* KLiGa2S4 [I-4]: r²SCAN density 2.848 g/cc, average distance from each atom to its closest neighbor 2.414 Å, a-axis lattice constant 6.425 Å, lattice parameter c 8.862 Å, average distance from the K site to its 4 nearest neighbors 2.988 Å
* YNi₂Si₂ [I4/mmm]: PBEsol volume 15 A^3/atom; vs observed: volume = 14.97 Å³/atom (diffraction)
* Ca₂CdIBr₅ [Cm]: rVV10 CBM effective mass 0.32 m₀
* Sc₂SbSe [R-3m]: AM05 volume 22 A^3/atom
* LaCu₂InO₄ [P-3m1], -3% biaxial strain in the (0001) plane: PBEsol E(ε) − E(0) 13.79 meV/atom, average in-plane stress (tensile positive) -4.755 GPa
* Cd₄S₃O [Cm]: PET-OMAD-S (machine-learned potential) bulk modulus B 65 GPa
* BaSr₂CaSe₄ [P2/m]: r²SCAN hole effective mass m_h* harmonically averaged over directions 0.474 m₀
* Mg₂Zn₂STe₂Se [Pm], on the lattice of Cd2Zn2STe2Se: LDA calculated minimum vertical band gap 0.686 eV